* Mg₅PrLu₂ in I4/mmm: PET-OMat-S (machine-learned potential) lowest optical phonon frequency at Γ (imaginary shown as negative) 60.94 cm-1
* Cu₂NiSn in P4/mmm: r²SCAN lowest optical phonon frequency at Γ (imaginary shown as negative) 122.3 cm-1
* Cu₂CoHfSe₄ in I4̄2m: PET-OMat-S (machine-learned potential) lowest optical phonon frequency at Γ (imaginary shown as negative) 50.10 cm-1
* FeCoSi in P3m1: PET-OMat-S (machine-learned potential) lowest optical phonon frequency at Γ (imaginary shown as negative) 175.2 cm-1
* Nb₅Pb in Cmmm: PET-MAD-S 1.6 (machine-learned potential) lowest optical phonon frequency at Γ (imaginary shown as negative) 64.94 cm-1
* C6H2Cl2O4 in P21/c, at 3 GPa: rVV10 lowest optical phonon frequency at Γ (imaginary shown as negative) 83.23 cm-1
* AuZn₂Ge in P4/mmm: PET-OMAD-S (machine-learned potential) lowest optical phonon frequency at Γ (imaginary shown as negative) 65.07 cm-1
* Ni₂Co₇ in Immm: EAM (force field) lowest optical phonon frequency at Γ (imaginary shown as negative) 57.21 cm-1
* rutile GeO₂ in P4₂/mnm: GGA-PBEsol lowest optical phonon frequency at Γ (imaginary shown as negative) 150.7 cm-1, average high-frequency dielectric constant 4.404, n_avg (long-wavelength limit, mean over directions) 2.099; vs observed: electronic permittivity = 4.1 (in the basal plane), refractive index = 2.016 (crystalline, 6-coordinated Ge, at 589 nm, mean over crystal directions if anisotropic)
* CaRuSi₃ in Cmmm: PET-OMat-S (machine-learned potential) lowest optical phonon frequency at Γ (imaginary shown as negative) 83.83 cm-1
* In₄Al₃NP₆ in R3m: PET-OMat-S (machine-learned potential) lowest optical phonon frequency at Γ (imaginary shown as negative) 33.71 cm-1
* La₂Hf₂O₇ in P2₁: r²SCAN lowest optical phonon frequency at Γ (imaginary shown as negative) 39.54 cm-1, average high-frequency dielectric constant 4.325, n_avg (long-wavelength limit, mean over directions) 2.080
* α-NbO₂ in I4₁/a: MACE-MPA-0 (machine-learned potential) lowest optical phonon frequency at Γ (imaginary shown as negative) 68.07 cm-1
* Hf₉Pd₁₁ in I4/m: MACE-MPA-0 (machine-learned potential) lowest optical phonon frequency at Γ (imaginary shown as negative) -44.88 cm-1
* Mn₃CoPtNi in P4mm: SevenNet-l3i5 (machine-learned potential) lowest optical phonon frequency at Γ (imaginary shown as negative) 94.35 cm-1
* RhCo4Ni in P3m1: MACE-MPA-0 (machine-learned potential) lowest optical phonon frequency at Γ (imaginary shown as negative) 72.19 cm-1